DFT results

| Crystal | Symmetry | System | Method | Remark | Result | lab value |
|---|---|---|---|---|---|---|
| monoclinic B2NAs | C2/m, #12 | -3% biaxial strain in the (001) plane | LDA | - | electronic density of states near the Fermi level (within about 0.2 eV) 0.111 states/eV per atom | - |
| cubic FePb2TaO6 | Fm-3m, #225 | -3% uniaxial strain along [001] | PET-OMat-S (machine-learned potential) | not the ground state | E_strain 6.918 meV atom⁻¹; longitudinal stress in uniaxial tension (+) or compression (−) -6.408 GPa | - |
| orthorhombic Na3Ag2F5 | Immm, #71 | +1% uniaxial strain along [001] | LDA | - | theoretical band gap 0.73 eV | - |
| tetragonal ordered Si0.5Ge0.25Sn0.25 | P-4m2, #115 | -0.5% biaxial strain in the (110) plane | LDA | - | E_strain 0.486 meV atom⁻¹; mean biaxial stress (tension positive) -0.644 GPa | - |
| orthorhombic GeF2 | Pnma, #62 | +1.5% biaxial strain in the (001) plane | LDA | - | conduction-band effective mass 1.04 m_0 | - |
| hexagonal CdNdPd | P-62m, #189 | - | PBEsol | - | theoretical density 9.028 g/cm³; average nearest-neighbour interatomic distance 2.892 Å; lattice constant a 7.546 Å; cell length c 4.062 Å; mean Nd-site bond distance (CN = 11) 3.215 Å | a = 7.648, c = 4.013 Å (powder X-ray diffraction) |
| monoclinic ZrGeSiN4 | Pm, #6 | - | PBE | - | conduction-band effective mass 0.63 m_0 | - |
| rhombohedral ordered In0.5Al0.5N | R3m, #160 | +1.6% uniaxial strain along [0001] | PBE | - | lattice constant a 3.321 Å; cell length c 33.66 Å; theoretical density 5.263 g/cm³; average nearest-neighbour interatomic distance 1.997 Å; shortest Al–neighbor distance in the first coordination shell 1.884 Å; longest Al–neighbour distance in the first coordination sphere 2.011 Å | - |
| rhombohedral ScSbSe2Te | R3m, #160 | - | r2SCAN+rVV10 | doubtful: it includes the strain energy of another functional's geometry | E_form -1.04 eV/atom | - |
| tetragonal CoPt2NiAl4 | I4mm, #107 | +1% biaxial strain in the (001) plane | PET-OMat-S (machine-learned potential) | - | E_strain 0.420 meV atom⁻¹; mean biaxial stress (tension positive) 0.521 GPa | - |
| monoclinic ordered Ge1.5Si1.5N4 | C2, #5 | -0.5% uniaxial strain along [100] | PBE | - | longest Ge–neighbour distance in the first coordination sphere 1.881 Å; mean transverse strain ε_trans 0.123 % | - |
| gamma''-Ni3Nb | - | - | SevenNet-l3i5 (machine-learned potential) | - | mean atomic volume 12.4 A^3/atom | volume = 12.14 Å³/atom (diffraction) |